Q: What does PBEsol+D3(BJ) give for RbCl2 (space group I4/mmm)?
A: The calculated maximum gap around the Fermi energy is 2.520 eV and the calculated highest occupied to lowest unoccupied eigenvalue gap is 2.520 eV.

Q: What does HSE06 give for a neutral F vacancy in MgCrF6 (space group P312) (24-atom cell) (remark: doubtful)?
A: The calculated maximum gap around the Fermi energy is 1.899 eV.

Task: estimate the r2SCAN result for the Mo_{Ga} defect in digallium pentatelluride (space group I4/m) (1 of 8 replaced).
Answer: calculated maximum gap around the Fermi energy 0.344 eV and calculated highest occupied to lowest unoccupied eigenvalue gap 0.000 eV
When Ga2Te5 (I4/m) is measured, the smallest direct gap is 1.36 eV (film, optical absorption corrected for scattering).

Task: estimate the PBEsol result for the As_{Se} defect (site 1 of 3) in WMo3Se6Te2 (space group Cm) (1 of 12 replaced).
Answer: calculated maximum gap around the Fermi energy 0.454 eV and calculated highest occupied to lowest unoccupied eigenvalue gap 0.000 eV

Task: estimate the r2SCAN+D3(BJ)-ATM result for the Au_{Cd} defect (next to 1 S and 3 Se) in Cd5HgS2Se4 (space group P3) (1 of 15 replaced) (remark: doubtful: the moment doesn't fit the electron count, so bands are partly filled on this k-mesh).
Answer: calculated maximum gap around the Fermi energy 0.514 eV and calculated highest occupied to lowest unoccupied eigenvalue gap 0.000 eV

Q: What does HSE06 give for the Mn_{Cu} defect in MgCu2SiS4 (space group Pmn21) (1 of 8 replaced)?
A: The calculated maximum gap around the Fermi energy is 2.156 eV, the calculated highest occupied to lowest unoccupied eigenvalue gap is 0.562 eV, the total magnetic moment per cell is 4 μB and the largest local magnetic moment (spin contribution) is 3.770 μB.
In the lab, undoped MgCu2SiS4 (orthorhombic, Pmn21) shows a band gap of 3.2 eV.

Task: estimate the HSE06 result for the Ga_{In} defect (site 1 of 2) in CuZn3InS5 (space group P1) (1 of 4 replaced).
Answer: calculated maximum gap around the Fermi energy 2.296 eV and calculated highest occupied to lowest unoccupied eigenvalue gap 2.296 eV

Q: What does r2SCAN give for a neutral Se vacancy (site 1 of 2) in Pb2SeTe (space group C2/m) (36-atom cell)?
A: The calculated maximum gap around the Fermi energy is 0.340 eV and the calculated highest occupied to lowest unoccupied eigenvalue gap is 0.187 eV.
In experiments on undoped PbSe0.5Te0.5 (alloy, Fm-3m), the band gap is 0.3 eV (300 K, optical gap).

Task: estimate the LDA result for the Ag_{Cu} defect in stannite-type MgCu2SnS4 (25% Ag doping) (remark: doubtful: the result may have an error that comes from the set-up or the analysis).
Answer: calculated maximum gap around the Fermi energy 0.278 eV
In the lab, undoped MgCu2SnS4 (I-42m) shows a band gap of 1.6 eV.

Q: What does HSE06 give for the Li_{Zn} defect (site 4 of 4) in Be2Zn4SeTe5 (space group Cm) (1 of 12 replaced)?
A: The calculated maximum gap around the Fermi energy is 2.137 eV and the calculated highest occupied to lowest unoccupied eigenvalue gap is 0.000 eV.

Task: estimate the HSE06 result for the Si_{Ge} defect in Y6ZnGeN8 (space group P-42m) (1 of 4 replaced).
Answer: calculated maximum gap around the Fermi energy 1.545 eV and calculated highest occupied to lowest unoccupied eigenvalue gap 1.545 eV

Q: What does PBEsol give for KLiCu2Br4 (space group I222)?
A: The calculated maximum gap around the Fermi energy is 1.964 eV and the calculated highest occupied to lowest unoccupied eigenvalue gap is 1.964 eV.